With DFT-HSE06, we obtain for a random alloy of Ga0.5Al1.5O3 (C2/m) a calculated band gap of 5.7 eV. In experiments on Ga0.5Al1.5O3 (alloy, R-3c), the band gap is 7.88 eV (film, XPS energy-loss onset). Calculations on a random solid solution of Al0.889In0.111Sb (F-43m) with DFT-HSE06 yield a calculated band gap of 1.7 eV.